Simulation summary

MnFeGe2 (space group P21) (-0.8% uniaxial strain along [100]) was studied in LDA, where its magnetization M equals 0.74 μ_B/atom.
Ba4MnNbO8 (space group No. 65) was studied in PBE+U, where its magnetization M equals 0.00 μ_B/atom.
Within GGA-PBE, Cu2NBr (space group No. 156) is found to have a magnetization M of 0.18 μ_B/atom.
Within rev-vdW-DF2, MnZnPBr (space group No. 160) is found to have a magnetization M of 1.23 μ_B/atom.
Ba3CoMnO6 (space group No. 167) was studied in PBE+U, where its magnetization M equals 0.36 μ_B/atom.
Cu3Co (space group P4/mmm) was studied in r²SCAN, where its magnetization M equals 0.46 μ_B/atom.
Within optB86b-vdW, CaFe4O8 (space group R-3m) is found to have a magnetization M of 0.46 μ_B/atom.
YRu3Si2 (space group No. 191) (same cell size and shape as YRu3Al2) was studied in GGA-PBE, where its magnetization M equals 0.00 μ_B/atom.
Within r²SCAN, AuFeF4 (space group No. 140) is found to have a magnetization M of 0.00 μ_B/atom.
CoPt2Ni (space group No. 156) (+3% equibiaxial strain in (0001)) was studied in LDA, where its magnetization M equals 0.82 μ_B/atom.
Within PBE+U, VNb2TaO8 (space group No. 10) (-1.5% equibiaxial strain in (100)) is found to have a magnetization M of 0.18 μ_B/atom.
Within WC, CrPb (space group P63/mmc) (on the lattice of CrSb) is found to have a magnetization M of 1.41 μ_B/atom.
Mn3PtNi2Sb3 (space group No. 156) was studied in r²SCAN, where its magnetization M equals 1.36 μ_B/atom.
AgCrZrTe4 (space group P2/m) was studied in GGA-PBE, where its magnetization M equals 0.42 μ_B/atom.
Within GGA-PBEsol, L12-ordered CoNi3 is found to have a magnetization M of 0.90 μ_B/atom. When CoNi3 (alloy, Fm-3m) is measured, the saturation moment per atom is 0.9625 μB (magnetic induction).
Within r²SCAN, Ir2MnF12 (space group No. 122) is found to have a magnetization M of 0.07 μ_B/atom.
Within GGA-PBE, RhCoCuAl (space group No. 216) is found to have a magnetization M of 0.27 μ_B/atom.
An isolated sheet of Cr2F3Cl3 (uniaxial strain εyy = +2.4%, y in-plane and ⊥ shortest lattice vector) was studied in r²SCAN, where its magnetization M equals 0.75 μ_B/atom.
Mn2GaAlGe2 (space group No. 99) (-1.6% equibiaxial strain in (110)) was studied in GGA-PBEsol, where its magnetization M equals 0.55 μ_B/atom.
K2Ti2MnO7 (space group No. 18) was studied in r²SCAN, where its magnetization M equals 0.25 μ_B/atom.
Within r²SCAN, CoGeVO4 (space group No. 62) is found to have a magnetization M of 0.00 μ_B/atom.
MnFeCo6 (space group No. 123) was studied in WC, where its magnetization M equals 1.64 μ_B/atom.
Cu2ZnSnO4 (space group No. 164) was studied in PBE+U (remark: doubtful: the smearing may have much effect on the result), where its magnetization M equals 0.00 μ_B/atom.
Within optB88-vdW, Ru2Co (space group No. 15) (same cell size and shape as Ru2Rh) is found to have a magnetization M of 0.37 μ_B/atom.
Within r²SCAN, NbVO4 (space group No. 65) (+2.25% [001] uniaxial strain) is found to have a magnetization M of 0.33 μ_B/atom.
iron(III) phosphate-II was studied in GGA-PBE, where its magnetization M equals 0.81 μ_B/atom.
Within r²SCAN, rhombohedral bismuth iron oxide (under 5 GPa) is found to have a magnetization M of 0.00 μ_B/atom. Experimentally, BiFeO3 (perovskite) has a saturation moment per atom of 0.01 μB (in a saturating field, 5 K, weak ferromagnetism of canted antiferromagnet, epitaxial film, SQUID magnetometry).
GeCr2SiTe6 (space group No. 146) was studied in rVV10, where its magnetization M equals 0.60 μ_B/atom.
Co6TiSiGe5 (space group No. 183) was studied in GGA-PBEsol, where its magnetization M equals 0.02 μ_B/atom.
An isolated sheet of vanadium(IV) selenide (VSe2) was studied in GGA-PBEsol (remark: doubtful), where its magnetization M equals 0.08 μ_B/atom.
Within GGA-PBEsol, PdNi (space group R-3m) is found to have a magnetization M of 0.54 μ_B/atom.
Within WC, Ru2CoNiPt4 (space group R-3m) (on the lattice of Ru2CoNiAl4) is found to have a magnetization M of 0.35 μ_B/atom.